Simulation summary

- ordered SiSe1.5S0.5 (space group P1, no. 1): PET-MAD-S 1.6+D3(BJ) (machine-learned potential) volume 27.3 A^3/atom
- Ag4AlIn3Te8 (space group C2): PET-OMat-S (machine-learned potential) volume 34.1 A^3/atom
- B2 cobalt aluminide (space group Pm-3m, no. 221): DFT-PBE volume 11.6 A^3/atom
- BiAgRb2Br6 (space group P4/mmm, no. 123): DFT (LDA) volume 34.3 A^3/atom
- ordered Cd0.5Hg0.5Se0.5Te0.5 (space group P3m1, no. 156): PET-OMat-S (machine-learned potential) volume 33.6 A^3/atom
- silver gallium telluride (AgGaTe2) (space group I-42d, no. 122): DFT-PBE volume 31.6 A^3/atom [experiment: volume 29.51 Å³/atom (diffraction)]
- niobium pentoxide (Nb2O5) (space group Pmmn, no. 59): CHGNet 0.3.0 (machine-learned potential) volume 14.6 A^3/atom [experiment: Nb2O5 (C2/c): volume 11.91 Å³/atom (diffraction)]
- cesium germanium iodide (CsGeI3) (space group R3m, no. 160): PET-OMAD-S (machine-learned potential) volume 40.7 A^3/atom [experiment: volume 42.79 Å³/atom (293 K, diffraction)]
- PbSn4GeTe6 (space group C2/m, no. 12): PET-OMat-S (machine-learned potential) volume 32.4 A^3/atom
- ordered GaAl0.5In0.5O3 (space group R3, no. 146): DFT-PBE volume 10.5 A^3/atom
- hexagonal silver oxide (space group P-3m1, no. 164): BLYP volume 15.8 A^3/atom [experiment: Ag2O (Pn-3m): volume 17.98 Å³/atom (diffraction)]
- InMo (space group Pm-3m): DFT-r2SCAN volume 17.8 A^3/atom
- ordered Al0.6In0.2Ga0.2P0.6As0.4 (space group Pm, no. 6): DFT-PBEsol volume 22.3 A^3/atom
- ordered Al0.75Ga0.25H3 (space group R-3m, no. 166): DFT-r2SCAN volume 11.7 A^3/atom
- BaNi2As2 (space group C2/m): PET-OMat-S (machine-learned potential) volume 20.4 A^3/atom
- Si7C (space group P3m1): DFT-PBE volume 17.9 A^3/atom
- Ir6YLuB3C (space group P-6m2, no. 187): SevenNet-l3i5 (machine-learned potential) volume 13.4 A^3/atom
- AlTlPAs (space group P3m1, no. 156): DFT-PBEsol volume 24.9 A^3/atom
- Zn3Cd3Se3TeS2 (space group Cm, no. 8): DFT-PBEsol volume 24.8 A^3/atom
- B6AsN5 (space group P31m, no. 157): DFT-PBEsol volume 7.0 A^3/atom
- Li4Zn4AsP3 (space group P-43m): SCAN volume 15.8 A^3/atom
- ordered Ga0.5Al0.5N (space group Pmn2_1, no. 31): DFT-PBE volume 11.2 A^3/atom
- ordered Ta0.75Nb0.25 (space group Fm-3m, no. 225): DFT-PBEsol volume 17.6 A^3/atom
- rock-salt zirconium carbide: PBE+rVV10L volume 13.0 A^3/atom [experiment: volume 12.98 Å³/atom (298 K, diffraction)]